Simulation summary

[r2SCAN] rhombohedral ordered Ga0.5Al0.5P in R3m, at the lattice parameters of GaAlAs2 (remark: without LO-TO splitting): ω_max(Γ) = 382 cm-1
[rev-vdW-DF2] SnPb3Se3Te in Pm: calculated density = 7.533 g/cm³, average nearest-neighbour interatomic distance = 3.027 Å, a = 4.448 Å, b = 4.402 Å, c = 12.44 Å, ∠(a, c) of the conventional cell = 90.29 degrees
[PBEsol] monoclinic HfGe4SiN8 in C2/m, -0.75% uniaxial strain parallel to [001]: a = 10.23 Å, b = 5.875 Å, c = 5.866 Å, calculated density = 7.008 g/cm³, average nearest-neighbour interatomic distance = 1.925 Å, shortest N–neighbor distance in the first coordination shell = 1.860 Å
[HSE06@PBE] 2H-GaS, ε_biax = +3% in the (0001) plane, all other strains zero: calculated direct gap Eg,dir = 1.871 eV [experimental value: unstrained GaS (P63/mmc): smallest direct gap 2.79 eV (powder, diffuse reflectance)]
[PBEsol] orthorhombic Nb2CSi in Pmmn: DOS near EF (about ±0.2 eV) = 0.592 states/eV per atom
[r2SCAN] L10 NiFe in P4/mmm, +3% uniaxial strain along [001]: DOS near EF (about ±0.2 eV) = 0.597 states/eV per atom, Fermi-surface average of vF = 5.161 10⁵ m/s, spin polarisation of the electronic states near the Fermi level = -51.65 %, largest on-site spin moment = 2.901 μB, E_strain = 4.898 meV atom⁻¹, σ_uniaxial (tensile > 0) = 5.404 GPa [experimental value: unstrained Fe0.5Ni0.5 (alloy, Fm-3m): ordered moment 2.6 μB (for Fe, neutron diffraction and magnetometry)]
[PBEsol] orthorhombic Sn2CSi in Pmm2: volume = 20.0 Å³ per atom
[B3LYP] monoclinic K4TiCO6 in C2: calculated energy band gap = 5.61 eV
[rSCAN] orthorhombic ordered Si0.5Ge0.5 in Ama2, [001], [010] shear strain component = +1.5%: calculated direct gap Eg,dir = 0.635 eV
[r2SCAN] monoclinic AlGaSe3 in C2/m (remark: doubtful: it includes the strain energy of another functional's geometry): E_form = -0.71 eV per atom
[HSE06@PBE] trigonal Cd3Be3SSe5 in P3m1, (0001)-plane biaxial strain: -4.5%: calculated energy band gap = 1.15 eV
[PBE+D3(BJ)] V2Sn3S8Se2 in P3m1, +3% biaxial strain in the (0001) plane, other dimensions held: DOS near EF (about ±0.4 eV) = 0.466 states/eV per atom, spin polarisation of the electronic states near the Fermi level = 75.79 %, largest on-site spin moment = 1.343 μB, E_strain = 15.69 meV atom⁻¹, avg. in-plane stress (+ = tension) = 3.754 GPa